| compound | symmetry | case | theory | remark | formation energy per atom [eV atom⁻¹] | experiment |
|---|---|---|---|---|---|---|
| Ti2SnSe6 | C2/m | - | BEEF-vdW | - | -0.80 | - |
| KH2OCl | Pmma | - | HSE06 | - | -1.45 | - |
| ordered Hf0.5Zr0.5VO4 | P422 | - | PBEsol | - | -2.89 | - |
| CdAu2Ga | P63/mmc | - | r2SCAN | - | -0.20 | - |
| KLaCl4 | P4/mmm | - | PBEsol | - | -2.33 | - |
| ordered Hf0.25Zr0.75P | P-6m2 | - | PBEsol | - | -1.46 | - |
| Ag3In5 | Cm | - | HSE06 | - | 0.01 | - |
| Hf2Zn3Al3 | Pmmm | - | AM05 | doubtful: it includes the strain energy of another functional's geometry | -0.42 | Hf2Zn3Al3 (alloy, Pm-3m): formation enthalpy -360.8 kJ/mol (300 K, direct drop calorimetry) |
| IrNi3Pt6Al2 | P3m1 | - | HSE06 | doubtful: it includes the strain energy of another functional's geometry | -0.27 | - |
| Al2CF2 | R-3m | - | r2SCAN+D3(BJ) | - | -1.93 | - |
| Zr2In2C | R-3m | - | PET-OMAD-S (machine-learned potential) | - | -0.62 | - |
| Fe3Pt2Pd5 | P4/mmm | - | PBEsol | - | -0.06 | - |
| V6CSe2 | C2/m | - | r2SCAN | - | -0.46 | - |
| ordered Zr0.25Ti0.75Si0.75Ge0.25 | Pm | - | PET-OMat-S (machine-learned potential) | - | -0.75 | - |
| Pb2MgSnS4 | R-3m | - | optB86b-vdW | doubtful: it includes the strain energy of another functional's geometry | -0.85 | - |
| Pd5Cu3 | P63/mcm | - | rev-vdW-DF2 | doubtful: it includes the strain energy of another functional's geometry | 0.06 | - |
| Nb3Pd2 | I4/mmm | - | SCAN | doubtful: it includes the strain energy of another functional's geometry | -0.29 | - |
| ScAl3C3 | P63/mmc | - | r2SCAN+rVV10 | - | -0.54 | - |
| zinc-blende tantalum mononitride | - | - | TPSS | - | -0.61 | TaN (hexagonal): formation enthalpy -1.3 eV/atom (298 K) |
| InAl2B2As5 | P1 | ordered P1 structure with 63% unlike-atom pairs | MACE-MPA-0 (machine-learned potential) | - | -0.04 | - |
| MgNi2Al | Fm-3m | - | r2SCAN | - | -0.40 | - |
| V5Ir | Cmmm | - | r2SCAN | - | -0.36 | - |
| Sr4Mg4SnSb3 | Pm | - | PBEsol | - | -0.68 | - |
| NaFeP | P4/nmm | - | MACE-MPA-0 (machine-learned potential) | - | -0.51 | - |
| Be3Hg2Zn3S8 | P3m1 | - | BEEF-vdW | doubtful: it includes the strain energy of another functional's geometry | -0.64 | - |
| ordered Ta0.5Nb0.5ZrSe3Te | P3m1 | - | HSE06 | doubtful: it includes the strain energy of another functional's geometry | -1.09 | - |
| Pt5Ni4Co | P4/mmm | - | PBEsol | - | -0.09 | - |
| Li7Cu | Pmmm | - | PBEsol | - | 0.03 | - |
| Ti4Si5Ge3 | Cm | - | optB88-vdW | doubtful: it includes the strain energy of another functional's geometry | -0.41 | - |
| BaSrScBiO6 | R3 | - | LAK | - | -2.70 | - |
| Ag4AlGa3Se8 | C2 | - | SCAN | doubtful: it includes the strain energy of another functional's geometry | -0.53 | - |
| Pt4Ge | P-1 | - | r2SCAN | - | -0.19 | - |